Simulation summary

- tetragonal RhCu2Be2 in No. 139: DFT-r2SCAN computed Eg 0.00 eV
- Si–NH–Si(NH) dimer capped with H2N– on the left and –F on the right: VASP (PBE, initial state) Si 2p chemical shift for the left atom 0.41 eV, right-atom Si 2p core level shift 0.74 eV
- Mg2ScNbO6 in R3: DFT-r2SCAN computed Eg 4.27 eV
- TlAlO2 in C2221, (010) surface: DD-RSH-CAM, with the vacuum from r2SCAN IP (DD-RSH-CAM) 6.26 eV, depth of the DD-RSH-CAM conduction band minimum below the vacuum level 1.42 eV
- cubic CrBe3 in No. 221: DFT-PBE volume 8.8 Å³/atom
- orthorhombic BaNiC in No. 62: DFT-r2SCAN density 5.23 g/cm³, energy of cohesion 4.63 eV/atom, N(EF) 0.132 per eV per atom
- NbN on nitride planes Al·Al·Al·Al·Al·Al·Al·Al·Al·In on GaN at +0.1% strain, In in channel plane 5: our DFT code (LDA) (remark: planes in order from the GaN) 2DEG sheet density 20.8 10¹²/cm², minimum buckling height of the nitride planes 0.55 Å, 2D electron gas depth 9.48 Å, subband energy separation 0.860 eV
- TiN electrode on 1.8-nm-thick HfO2 and 0.7-nm-thick SiO2 with 1 Al and 2 Zr atoms in the capping plane plus 3 oxygen-plane and 4 contact-plane vacancies: our DFT code (r2SCAN) threshold voltage Vth 0.0998 V, decimal logarithm of the gate-oxide leakage current density -3.02 A/cm², EWF 4.30 eV
- LaPaO4 in P4/mmm: r2SCAN+rVV10 density 8.64 g/cm³, E_hull (compound itself excluded from the hull) 39 meV atom⁻¹, energy of cohesion 7.75 eV/atom
- monoclinic ZnWO4: DFT-r2SCAN density 7.91 g/cm³, E_hull (compound itself excluded from the hull) -54 meV atom⁻¹, energy of cohesion 5.61 eV/atom [measured: density 7.872 g/cm³ (sanmartinite (wolframite type), 298 K, X-ray density, X-ray diffraction)]
- rhombohedral Li2Sr3Rh7 (10-11) surface in No. 166: DFT-r2SCAN specific surface energy 1.20 J m-2
- CuI–CuBr mixed crystal with 35% CuBr and Li impurities at a density of 10^19.25 cm⁻³ (growth conditions: 250 °C, anion share 0.6): VASP (PBEsol with hybrid band edges) log10 of the hole concentration in cm⁻³ 18.03, acceptor depth 0.181 eV, compensating charge density (log10 of the value in cm⁻³) 17.97
- Hf2Ir5Au in P4/mmm: DFT-r2SCAN magnetic moment 0.00 Bohr magnetons per atom
- LaCo2Ge2 in I4/mmm: DFT-PBE largest atomic magnetic moment 0.45 Bohr magnetons, magnetization 0.00 T, modulus of the electron spin polarization P(EF) 0.0 %, energy gain of the FM state over the most stable alternative spin configuration -1 meV per magnetic atom
- hexagonal La2Br3Cl3 in No. 174: an estimate of the light of Ce³⁺ (PBEsol ΔSCF and a learned potential's force constants, scaled to measurement) estimated Ce³⁺ 5d→4f emission energy 3.92 eV
- phosphorus-doped ZnTe with a dopant concentration of 10^18.82 cm⁻³, grown at 1000 °C and anion share 0.55: VASP (PBEsol) log10 of the hole concentration in cm⁻³ 19.11, acceptor depth 0.0447 eV, compensating charge density (log10 of the value in cm⁻³) 13.63, μ − μ_sat -0.579 eV
- B2 ThTe: r2SCAN+rVV10 magnetic moment 0.00 Bohr magnetons per atom
- orthorhombic SrZnO2 in No. 62, ion: Mn2+: a hybrid's calculation of manganese's light (HSE06 ΔSCF on r2SCAN+U's structure, scaled to measurement) Eem(Mn²⁺) 2.14 eV
- double perovskite Ba2ZnUO6: DFT-r2SCAN density 7.56 g/cm³, E_hull (compound itself excluded from the hull) 5 meV atom⁻¹, energy of cohesion 5.83 eV/atom
- cubic CeN (100) surface in No. 225: DFT-PBE work function Φ 1.78 eV
- monoclinic Ga2SnO4Cl2 in No. 12: r2SCAN+rVV10 density 4.24 g/cm³, E_hull (compound itself excluded from the hull) 50 meV atom⁻¹, energy of cohesion 4.42 eV/atom
- monoclinic K2Ag2Ca3Br10 in No. 12: r2SCAN+rVV10 density 3.90 g/cm³, energy of cohesion 3.53 eV/atom
- tetragonal Th2Mo in No. 140: r2SCAN+rVV10 density 11.83 g/cm³, E_hull (compound itself excluded from the hull) 228 meV atom⁻¹, energy of cohesion 6.01 eV/atom, N(EF) 1.29 per eV per atom
- hexagonal LiMg3 in No. 194: DFT-r2SCAN volume 21.5 Å³/atom